Calculated properties

When MgGeO₃ [Pbca, #61] (-1.5% biaxial strain in the (001) plane) is calculated with GGA-PBEsol, the volume per atom is 11.2 Å3/atom. In the lab, unstrained MgGeO3 (C2/c) shows a volume of 10.88 Å³/atom (293 K, diffraction).

We ran HSE on Ti5Ru4Al [P4/mmm] and found that its incompressibility is 203 GPa.

We ran HSE on RbBe4As2P [C2/m] and found that its volume per atom is 17.2 Å3/atom.

We ran PET-OMAD-S (machine-learned potential) on LiAlSe₂ [I4̄2d, #122] (-1.6% uniaxial strain along [100]) and found that its strain energy per atom is 0.602 meV per atom and its applied uniaxial stress (σ > 0 for tension) is -0.522 GPa.